DFT results

| Compound | Symmetry | System | Method | Remark | Result | experimental value |
|---|---|---|---|---|---|---|
| IrRhCu6 | P-6m2 | +1.6% biaxial strain parallel to (0001) | DFT (PBEsol) | - | cell length a 5.249 Å; unit-cell edge length c 4.130 Å; mass density 11.40 g/cm³; average distance from each atom to its closest neighbor 2.556 Å; minimum first-shell distance around Cu 2.550 Å; maximum first-shell Cu–neighbour separation r_max 2.666 Å | - |
| MnBi2P2I2 | R-3m | -0.5% biaxial strain parallel to (0001) | rev-vdW-DF2 | - | highest spin moment of any atom 4.051 Bohr magnetons; total energy per atom referenced to zero strain 0.452 meV/atom; avg. in-plane stress (+ = tension) -0.426 GPa | - |
| CuSnZn2O4 | C2/m | -1.5% biaxial strain parallel to (001) | DFT (PBE) | - | volume per atom 13.1 Å³ per atom | - |
| nisbite (nickel diantimonide) | - | -0.8% biaxial strain parallel to (010) | r2SCAN meta-GGA | - | cell length a 5.169 Å; cell length b 6.335 Å; unit-cell edge length c 3.826 Å; mass density 8.011 g/cm³; average distance from each atom to its closest neighbor 2.537 Å; minimum first-shell distance around Sb 2.537 Å | NiSb2 (Pnnm): a = 5.17, b = 6.31, c = 3.83 Å (on the paper's own axes); unstrained NiSb2 (marcasite, Pnnm): density 7.984 g/cm³ (298 K) |
| CoSe | P63/mmc | -1.2% uniaxial strain along [0001] | DFT (PBE) | doubtful | avg. Fermi velocity v_F 3.291 10⁵ m/s | - |
| InAl2P2Sb | P3m1 | - | GW (G0W0 from PBE) | - | computed band gap 1.25 eV | - |
| MoO3 | Cmcm | at 4 GPa | DFT-LDA | - | volume per atom 11.1 Å³ per atom | MoO3 (Pnma) at ambient pressure: volume 12.69 Å³/atom (diffraction) |
| Au2Br3 | R-3c | - | r2SCAN meta-GGA | - | computed band gap 0.00 eV | - |
| Cu | Fm-3m | - | DFT-LDA | - | average DOS within approximately ±0.2 eV of the Fermi level 0.298 states/eV per atom; avg. Fermi velocity v_F 10.96 10⁵ m/s | - |
| InB6N7 | Fmm2 | - | r2SCAN+D3(BJ) | - | computed band gap 3.40 eV | - |
| monoclinic indium monoselenide | - | - | PBE+D3(BJ) | - | computed minimum direct band gap 1.077 eV | InSe (hexagonal layered): smallest direct gap 1.4 eV |
| AgLi3Se2 | R-3m | - | LAK | - | hole conductivity effective mass (directional harmonic mean) 0.629 m₀ | - |
| BaCd2P2 | P-3m1 | -0.8% biaxial strain parallel to (0001) | r2SCAN+D3(BJ) | - | computed band gap 1.13 eV | unstrained BaCd2P2 (P-3m1): band gap 1.46 eV (powder, photoluminescence) |
| W3MoS8 | Pmm2 | -1.5% biaxial strain in (010), no Poisson relaxation | GFN1-xTB (tight binding) | - | hole conductivity effective mass (directional harmonic mean) 0.776 m₀; total energy per atom referenced to zero strain 5.683 meV/atom; avg. in-plane stress (+ = tension) -3.658 GPa | - |
| GeSi3 | P-4m2 | - | PET-OMAD-S (machine-learned potential) | - | wavenumber of the lowest-lying optical phonon at the Brillouin zone centre (negative if imaginary) 113.8 cm^-1 | - |
| thallium bismuth selenide | R-3m | -1.2% biaxial strain parallel to (0001) | DFT (PBEsol) | - | strain component in the direction normal to (0001) 1.351 % | - |